First-principles data

[MACE-MPA-0 (machine-learned potential)] boron nitride (space group No. 42), neutral nitrogen vacancy defect, supercell size: 24 atoms, chemical potential limit: B-rich (remark: doubtful: it includes the strain energy of another functional's geometry): energy of formation = 3.86 eV
[r2SCAN] Ca₂Y₂CAs₂ (space group No. 187): lattice constant a = 4.209 angstrom, c lattice constant = 11.83 angstrom
[PBEsol] hexagonal zinc selenide, (101̄0) surface plane, 3.5 Å thick layer: EA = 3.61 eV; vs expt.: ZnSe (F-43m): electron affinity 4.09 eV (approximate value)
[PBE] LiSnTeSe (space group No. 160): lattice constant a = 4.127 angstrom, c lattice constant = 20.48 angstrom
[r2SCAN] AlGa2PAs2 (space group P1) (remark: doubtful): m_e* = 0.37 m0
[BLYP] GaAlO₃ (space group No. 161), lead-for-aluminum substitution, on 1 of 8 sublattice sites (remark: doubtful: it includes the strain energy of another functional's geometry): ΔE_sub = 8.62 eV
[PBEsol] TaNbAl6 (space group P4/mmm), Hg substituting for Al (next to 8 Al and 4 Ta), 1 in 24: density of electronic states g(E) within roughly 0.4 eV on either side of the Fermi level = 0.206 states/eV per atom
[PBE] ScAlN₂ (space group No. 156): highest zone-center phonon frequency of the computed cell = 771.4 cm-1
[MACE-MPA-0 (machine-learned potential)] eta2-AlCu (space group No. 12), (0 1 0) surface plane, 6.0 Å thick layer: surface formation energy = 1.18 J m⁻²
[PBEsol] hafnium titanate (space group No. 13), (0 0 1) surface plane, 7.6 Å thick layer: mean nearest-neighbour distance = 1.933 angstrom, vertical distance between the film's topmost and bottommost nuclei = 6.004 angstrom, min. internuclear distance = 1.836 angstrom
[r2SCAN+D3(BJ)] SnGeS₂Se₂ (space group No. 12): lattice constant a = 13.58 angstrom, lattice constant b = 3.627 angstrom, c lattice constant = 6.274 angstrom, volumetric mass density = 4.912 g cm⁻³, mean nearest-neighbour distance = 2.513 angstrom, conventional-cell β = 115.2 degrees
[LDA] zirconium pentatelluride (space group No. 63), isolated sheet, 1-layer slab: cleaving energy = 0.17 J m⁻²
[PBE] beta-tin-type InSb (space group I-4m2), (100) surface, 11.9 Å film: electron work function = 4.35 eV; vs expt.: InSb (zincblende, F-43m): work function 4.8 eV (300 K)
[PET-OMAD-S (machine-learned potential)] HgZnSe₂ (space group No. 186), (101̄0) surface plane, 3.7 Å thick layer: surface formation energy = 0.23 J m⁻²
[r2SCAN] LuThAl₆ (space group No. 187), (112̄0) surface plane, 9.4 Å thick layer: mean nearest-neighbour distance = 2.797 angstrom, vertical distance between the film's topmost and bottommost nuclei = 9.054 angstrom, min. internuclear distance = 2.689 angstrom
[PBEsol+D3(BJ)] Mg₄TeSe₃ (space group No. 160), neutral selenium vacancy defect (site 2 of 3), biaxial ε_∥ = -3%, (0001) plane in the ordered lattice's basis, cell size 32 atoms, μ_i at pure-element values (remark: doubtful: it includes the strain energy of another functional's geometry): energy of formation = 4.30 eV
[PBEsol] TaNbCN (space group No. 160), (112̄0) surface plane, 9.4 Å thick layer: electron work function = 3.96 eV
[HSE06@PBE] InGaO₃ II, (101̄0) surface plane, 5.7 Å thick layer: EA = 4.52 eV
[LDA (VWN)] Mn₂FeCoNi₁₂ (space group No. 139): density of electronic states g(E) within roughly 0.4 eV on either side of the Fermi level = 1.135 states/eV per atom, spin polarization near the Fermi level = -27.76 %, largest atomic spin magnetic moment = 3.022 Bohr magnetons
[LDA] NiAs-type MnSe (space group P63/mmc), Au substituting for Mn, 1 in 18 (remark: doubtful: the moment doesn't fit the electron count, so bands are partly filled on this k-mesh): net magnetic moment of the simulation cell (spin only) = 4.113 Bohr magnetons, largest atomic spin magnetic moment = 4.200 Bohr magnetons
[PBEsol] SnSe2, sheet: IP = 5.97 eV
[r2SCAN] In₂SeS (space group No. 186), isolated sheet, 2-layer-thick film: m_e* = 0.21 m0
[PBE] LiRuGa₄ (space group No. 123), neutral gallium vacancy defect, cell size N_atoms = 24: density of electronic states g(E) within roughly 0.4 eV on either side of the Fermi level = 0.373 states/eV per atom
[HSE06@PBE] W2SeTe3 (space group Pmm2) (remark: doubtful: the step to a band edge, which was taken from another method's bands, may not hold here): calculated bandgap = 1.16 eV
[HSE06@PBE] 1T-hafnium diselenide, isolated sheet, 4-layer-thick film: IP = 5.87 eV
[PET-OMat-S (machine-learned potential)] HfCo₂ (space group No. 227), zinc-for-cobalt substitution, on 1 of 16 sublattice sites: ΔE_sub = 0.21 eV
[GFN1-xTB (tight binding)] CuAg₃Br₄ (space group No. 215): m_e* = 0.60 m0
[PBE] In₅Al₃P₄As₄ (space group No. 1), cadmium-for-indium substitution (site 2 of 5), on 1 of 10 sublattice sites (remark: doubtful: it includes the strain energy of another functional's geometry): ΔE_sub = 0.79 eV
[PBEsol] Ni₂InSb (space group No. 31), (1 0 0) surface plane, 5.7 Å thick layer: density of electronic states g(E) within roughly 0.2 eV on either side of the Fermi level = 0.609 states/eV per atom
[PET-OMat-S (machine-learned potential)] PtSn₄ (space group No. 68): volume = 24.8 Å3/atom; vs expt.: volume 23.39 Å³/atom (diffraction)
[PBE] VNiSi (space group P-62m) (remark: not the ground state): lattice constant a = 5.969 angstrom, c lattice constant = 3.590 angstrom
[PBE] Mo2WSn6 (space group C222): transverse acoustic velocity v_T in polycrystalline form = 2.635 km/s, elastic Debye temperature θ_D = 321.9 K